Simulation summary

r2SCAN run on ZnMnCrS4 [Imma], at a temperature of 600 K (remark: metallic, and in good metals electrons carry most of the heat; the lattice part leaves out scattering by electrons, so may be too high) finished: a-axis κph within one 100 nm crystallite = 2.7 W/m-K, κL ∥ b (within one 100 nm grain) = 3.3 W/m-K, intragrain lattice thermal conductivity along c for a grain size of 100 nm = 2.9 W/m-K
HSE06 run on BaBi3Fe3TiO12 [R3] finished: high-frequency relative permittivity = 5.81, n = 2.41, optical anisotropy Δn = 0.132, sub-bandgap reflectance = 0.171, high-frequency polarizability α∞ = 37.4 Å³ per formula unit
r2SCAN run on tolovkite (IrSbS) [P213] (remark: signs depend on the cell's orientation) finished: electronic EO coefficient r41^el = 0.30 pm/V
r²SCAN+SOC run on K2HfF6 [C2/c], valence-band holes (remark: The holes are so heavy that they may hop rather than move in bands, which the calculation assumes) finished: Seebeck coefficient at 300 K and a carrier concentration of 1e+18 cm⁻³ = 797 uV/K, Seebeck coefficient at 300 K and a carrier concentration of 1e+19 cm⁻³ = 599 uV/K, Seebeck coefficient at 300 K and a carrier concentration of 1e+20 cm⁻³ = 400 uV/K, Seebeck coefficient at 300 K and a carrier concentration of 1e+21 cm⁻³ = 200 uV/K
r2SCAN run on Nd2O2Se [P-3m1], at 300 K finished: third-order force as a percentage of the second-order force for classical thermal displacements = 15, percentage share of four-phonon interactions in the scattering of heat-conducting phonons = 5, off-diagonal contribution to lattice thermal conductivity in percent = 1
r²SCAN+SOC run on SrCuScS3 [Cmcm], electrons (remark: The undoped crystal's own electrons and holes change the coefficient by 10 μV/K or more up to 10¹⁸ per cm³ at 900 K, and the second set's often at heavier doping and lower temperature too. Those values hang on the gap, and on giving electrons and holes the same relaxation time. r2SCAN usually makes a gap too narrow. HSE06 gives these bands a gap of 1.88 eV) finished: Seebeck coefficient at 900 K and a carrier concentration of 1e+18 cm⁻³ = -622 uV/K, Seebeck coefficient at 900 K and a carrier concentration of 1e+19 cm⁻³ = -437 uV/K, Seebeck coefficient at 900 K and a carrier concentration of 1e+20 cm⁻³ = -246 uV/K, Seebeck coefficient at 900 K and a carrier concentration of 1e+21 cm⁻³ = -96 uV/K
r²SCAN+U run on Bi2NiO6 [P42/mnm], at a temperature of 600 K finished: a-axis κph within one 100 nm crystallite = 3.8 W/m-K, κL ∥ b (within one 100 nm grain) = 3.8 W/m-K, intragrain lattice thermal conductivity along c for a grain size of 100 nm = 3.5 W/m-K
r2SCAN run on rock-salt LuS [Fm-3m] finished: atomic volume = 19.3 Å³ per atom; vs experiment: volume = 19.12 Å³/atom (diffraction)